compound; symmetry; case; functional; result; experiment
CuLuTe2; P6_3mc; -; DFT-r2SCAN; heat of formation -0.96 eV per atom; -
TaCrBa2O6; Fm-3m; -; r2SCAN+U; "J_s 0.00 T; FM stabilisation energy against the most favourable competing order -17.3 meV per magnetic atom"; -
W2VCAs; Cmcm; -; DFT-r2SCAN; total magnetic moment per atom 0.00 Bohr magnetons per atom; -
ULa3S4; Cmmm; -; DFT-PBE; total magnetic moment per atom 0.00 Bohr magnetons per atom; -
Ga2K; Imma; -; DFT-r2SCAN; volume 24.3 Å3/atom; -
LiSiBO4; I-4; -; DD-r2SCANH; smallest vertical gap relative to the band gap E_g, both from DD-r2SCANH 0.54 eV; -
BeNaAs; P2_13; -; DFT-r2SCAN; heat of formation -0.38 eV per atom; -
Th2GdSbAs2; P6_3/mmc; -; r2SCAN+rVV10; heat of formation -1.45 eV per atom; -
NaMnF3 (sodium manganese trifluoride); P1; ion: Na, by: vacancy, directions: 1; a learned potential (on structures that it relaxed and DFT didn't); E_m(V_Na) along the lowest-barrier path (MLIP) 0.78 eV; -
Ba3SrCuO5; Pmmn; -; DFT-r2SCAN; decomposition energy (negative if stable) 21 meV atom⁻¹; -
TiMnIr2; Fm-3m; transition: Curie; r2SCAN linear response, Monte Carlo; linear-response Curie temperature T_C 339 K; -
Fe2LaNaO6; Fm-3m; -; DFT-r2SCAN; "volumetric mass density 5.70 g/cm3; decomposition energy (negative if stable) 3 meV atom⁻¹; atomization energy per atom 5.28 eV per atom; electronic DOS g(E_F) 0.18 per eV per atom"; -
In2Te3; R3m; -; DFT-HSE06; calculated smallest direct gap 1.26 eV; In2Te3 (F-43m): smallest direct gap 1.14 eV (298 K)
BiBa4Br5; P2/m; -; r2SCAN+rVV10; total magnetic moment per atom 0.00 Bohr magnetons per atom; -
BaHfB2O6; R-3m; -; DFT-r2SCAN; volume 13.0 Å3/atom; BaHfB2O6 (R3c): volume 13.00 Å³/atom (295 K, diffraction)
MnNa6O4; P6_3mc; -; DFT-r2SCAN; "volumetric mass density 2.89 g/cm3; decomposition energy (negative if stable) 34 meV atom⁻¹; atomization energy per atom 3.39 eV per atom"; -
TlCs3F6; I4/mmm; -; DFT-HSE06; calculated smallest direct gap 5.92 eV; -
GaNi3NaO5; P2/m; -; DFT-r2SCAN; "volumetric mass density 6.06 g/cm3; decomposition energy (negative if stable) 32 meV atom⁻¹; atomization energy per atom 4.70 eV per atom"; -
Be3NiMn2; P6_3/mmc; -; DFT-PBE; "volumetric mass density 5.61 g/cm3; decomposition energy (negative if stable) 21 meV atom⁻¹; atomization energy per atom 4.22 eV per atom; electronic DOS g(E_F) 0.16 per eV per atom"; -
Fe8Rh3Al; Imm2; -; DFT-r2SCAN; heat of formation -0.23 eV per atom; -
ZrCuKS3; Cmcm; -; DFT-PBE; total magnetic moment per atom 0.00 Bohr magnetons per atom; -
RuCuLa2O6; P-1; -; DFT-r2SCAN; "current spin polarization along the optimal direction 0.0 %; max. AM spin splitting 0.00 eV; mean altermagnetic band splitting 0.000 eV"; -
SCl2; P21; -; r2SCAN+D4; volume 26.8 Å3/atom; -
ZnSO4; I-4; -; DFT-HSE06; "calculated smallest direct gap 7.09 eV; volumetric mass density 2.82 g/cm3; decomposition energy (negative if stable) -66 meV atom⁻¹"; ZnSO4 (orthorhombic, Pnma): density 3.8 g/cm³ (298 K)